First-principles data

formula; space group; system; functional; remark; result; measured
CsBaBr3; R3c; -; r2SCAN+rVV10; -; bulk modulus B 15 GPa; -
Zn3Al2SeS5; R3; -; r2SCAN+rVV10; -; average volume per atom 20.9 Å³ per atom; -
arsenic(III) selenide (As2Se3); P21/c; -; Boltzmann equation in r2SCAN+rVV10; relaxed again to a volume 10% larger than its try's; "relative coherence contribution to the lattice thermal conductivity at 300 K (BTE, r2SCAN) 4.44 %; anisotropy factor κ_lat(max)/κ_lat(min) at T = 300 K from the BTE with the r2SCAN meta-GGA 4.71; vdW-corrected r2SCAN phonon thermal conductivity κph in the direction of poorest heat conduction at 300 K 0.69 W/m·K; mean relative phonon linewidth at 300 K (dispersion-corrected r2SCAN) 1.2 %; mean κ_lat at T = 300 K obtained by solving the phonon Boltzmann equation with r2SCAN force constants 1.90 W/m·K"; As2Se3 (amorphous): thermal conductivity 0.205 W/(m K)
Hf7Rh3; P63mc; -; r2SCAN; -; formation energy per atom -0.54 eV atom⁻¹; -
Sr4Te3; R-3m; -; Meep, on r2SCAN; -; "dense-line contrast of the mask 97.0 %; best focus (BF) difference between two pitches on the photomask 6.3 nm"; -
(107) Zr2Zn surface; I4/mmm; -; r2SCAN; -; surface formation energy 1.77 J/m²; -
Ba2LaTaO6; C2/m; -; MPB, on r2SCAN with the gap of HSE06; -; minimum center-to-center spacing of two waveguides at a wavelength of 633 nm 1077 nm; -
strontium selenogallate (SrGa2Se4); Cccm; -; a photodiode's simulation (drift-diffusion, with HSE06's gap and AMSET on r2SCAN's bands); -; "photodetector bandwidth 7.28 GHz; bandwidth × quantum efficiency 7.28 GHz; photocurrent density at saturation 571.6 A/cm²; QE at 213 nm 100 %"; -
chalcopyrite BeSiP2; -; -; r2SCAN+rVV10; -; "maximum acousto-optic figure of merit M2 for longitudinal waves 3.04 10⁻¹⁵ s³/kg; max. Brillouin FOM (n⁷p²/ρv) 324.7 10⁻⁹ m² s/kg; pressure derivative of the average refractive index (dn/dP) 1.68 10⁻³ per GPa; maximum stress-optic constant C 13.9 per TPa"; -
Ca2SBr2; P-3m1; -; r2SCAN+rVV10; -; "κL along a at 300 K (BTE, r2SCAN) 6.04 W/m·K; b-axis κl at T = 300 K obtained by solving the BTE with the r²SCAN functional 6.04 W/m·K; r2SCAN BTE lattice thermal conductivity along c at 300 K 0.94 W/m·K; Λ at κ_cum/κL = 0.5 (r2SCAN phonon BTE, 300 K) 33.4 nm; average LTC at 300 K excluding isotope scattering, from r2SCAN Boltzmann transport calculations 4.40 W/m·K; four-phonon scattering fraction for heat-carrying modes at 300 K from the Boltzmann transport equation with r2SCAN 9.1 %"; -
LuTa7O19; P-6c2; -; r2SCAN+rVV10; -; "crystal density 8.82 g/cm³; energy relative to the most stable decomposition products 9 meV atom⁻¹; E_coh per atom 7.56 eV atom⁻¹"; -
Ho3SnTe2; Immm; -; optB86b-vdW; -; average volume per atom 28.6 Å³ per atom; -
gray arsenic; R-3m; -; r2SCAN+D4; -; "crystal density 5.64 g/cm³; energy relative to the most stable decomposition products 0 meV atom⁻¹; DOS at the Fermi level 0.10 per eV per atom"; density 5.727 g/cm³ (metallic, trigonal)
seligmannite (PbCuAsS3); -; -; r2SCAN; -; "crystal density 5.28 g/cm³; energy relative to the most stable decomposition products 7 meV atom⁻¹; E_coh per atom 3.48 eV atom⁻¹"; density 5.44 g/cm³ (seligmannite)
Ti2CuSb3; P-4m2; -; r2SCAN+rVV10; -; "crystal density 7.44 g/cm³; energy relative to the most stable decomposition products 69 meV atom⁻¹; E_coh per atom 4.07 eV atom⁻¹; DOS at the Fermi level 0.60 per eV per atom"; -
Mn5Fe5Ga2; C2/m; -; r2SCAN; -; magnetic moment 1.86 μB per atom; -
Sr2Ga2O5; Pbca; -; r2SCAN; -; bulk modulus B 80 GPa; -
Er4UC4; C2/m; -; r2SCAN; -; "shear modulus 75 GPa; Young modulus 187 GPa"; -
AuSiP; R3m; -; HSE06+D3; -; formation energy per atom -0.17 eV atom⁻¹; -
(100) Cu8Si surface; I4/mmm; -; r2SCAN; -; WF 4.73 eV; -
CuAl2-type Ta2Ni; -; start: PBEsol; G0W0@PBEsol; -; "inelastic lifetime τ of 2 eV electrons from PBEsol-based G0W0 5.0 fs; electron λ_inel (2 eV, G₀W₀ on PBEsol) 1.8 nm; inelastic lifetime τ of 2 eV holes from PBEsol-based G0W0 5.1 fs; hole inelastic mean free path at 2 eV (G0W0 on top of PBEsol) 1.1 nm; electron λ_inel (5 eV, G₀W₀ on PBEsol) 0.5 nm"; -
Th2C2Te; C2/c; -; r2SCAN; -; bulk modulus B 92 GPa; -
Ga2Ge2O7; P21/c; -; r2SCAN+rVV10; -; magnetic moment 0.00 μB per atom; -
BaMnPF; P4/nmm; -; HSE06 with independent particles, at long wavelengths; -; "static birefringence Δn (HSE06, IPA) 0.238; long-wavelength refractive index (HSE06-IPA) 2.45"; -
Pb2Pa2O7; Cmmm; -; HSE06; -; calculated band gap 3.20 eV; -
Mg3TeSe2; Cmc21; -; r2SCAN; -; bulk modulus B 45 GPa; -
LaZnGa3; I4mm; spin-orbit: if heavy; isotropic Eliashberg theory in r2SCAN; -; isotropic Eliashberg Tc (r2SCAN, SOC-corrected where applicable) 0.0 K; -
rock-salt lanthanum monoantimonide; -; -; r2SCAN; -; bulk modulus B 56 GPa; bulk modulus 71.5 GPa (powder, high-pressure X-ray diffraction)
(011) La2OSe2 surface; P21/c; -; r2SCAN+rVV10; -; surface formation energy 0.73 J/m²; -
MgIr3; P63/mmc; -; r2SCAN; -; bulk modulus B 253 GPa; -
ZrAl4C4; P-3m1; -; r2SCAN, from the Fermi surface; -; direction-averaged plasma frequency 1.83 eV; -
Bi3Se4Br; C2/m; -; HSE06; -; calculated lowest direct bandgap 1.60 eV; -